Calculations on spinel tricobalt tetraoxide (at p = 3 GPa) with DFT (PBE) yield an atomic volume of 9.3 Å^3/atom. As measured, Co3O4 (Fd-3m) at ambient pressure has a volume of 9.43 Å³/atom (301 K, diffraction).

Calculations on MgCdIn₄O₈ (magnesium cadmium indium oxide) [F4̄3m, No. 216] (uniaxial strain ∥ [110]: -1%) with DFT (PBEsol) yield an atomic volume of 13.4 Å^3/atom.

With PBE+U, we obtain for the Eu-Cu-Al compound EuCu₃Al₇ [R3̄c, No. 167] an atomic volume of 17.0 Å^3/atom.

Calculations on zinc-blende indium monophosphide [F4̄3m, No. 216] with PET-OMat-S (machine-learned potential) yield an atomic volume of 26.4 Å^3/atom. Measurements on it find a volume of 25.27 Å³/atom (diffraction).

With DFT (PBEsol), we obtain for anatase titanium(IV) oxide [I4₁/amd, No. 141] an atomic volume of 11.4 Å^3/atom. Experimentally, it has a volume of 11.35 Å³/atom (298 K, diffraction).

Calculations on tantalum(V) oxide (Ta₂O₅) [I4/mmm, No. 139] with DFT (PBE) yield an atomic volume of 19.1 Å^3/atom. When Ta2O5 (Pmmm) is measured, the volume is 12.73 Å³/atom (diffraction).

Calculations on KSc3VP4 [P-43m] (-2.4% biaxial strain in the (001) plane) with DFT (PBEsol) yield an atomic volume of 26.0 Å^3/atom.

Calculations on Nb₃WO₈ (niobium tungsten oxide) [C2/m, No. 12] with DFT (PBE) yield an atomic volume of 11.8 Å^3/atom.

Calculations on MgSiN2 [R3m] with DFT (PBE) yield an atomic volume of 11.1 Å^3/atom.

Calculations on W₃TiC₂N₂ [P3m1, No. 156] with DFT (PBEsol) yield an atomic volume of 10.1 Å^3/atom.

Calculations on CSi₃ [R3m, No. 160] with DFT (PBEsol) yield an atomic volume of 14.3 Å^3/atom.

With RPBE, we obtain for barium disulfide (BaS₂) [C2/c, No. 15] an atomic volume of 31.8 Å^3/atom. In experiments on it, the volume is 29.04 Å³/atom (diffraction).

Calculations on orthorhombic-I hafnium dioxide [Pbca, No. 61] (ε_biax = +1.6% in the (001) plane) with DFT (PBEsol) yield an atomic volume of 11.5 Å^3/atom. Experiment gives unstrained HfO2 (Pbca) a volume of 11.04 Å³/atom (diffraction).

Calculations on LiGeNO [Pca2₁, No. 29] with PBE+D3(BJ) yield an atomic volume of 11.0 Å^3/atom.

With BLYP, we obtain for V₂NiGaN (vanadium nickel gallium nitride) [P4/mmm, No. 123] an atomic volume of 12.3 Å^3/atom.

With DFT (PBEsol), we obtain for erbium orthoniobate (ErNbO₄) [I4̄m2, No. 119] an atomic volume of 14.4 Å^3/atom.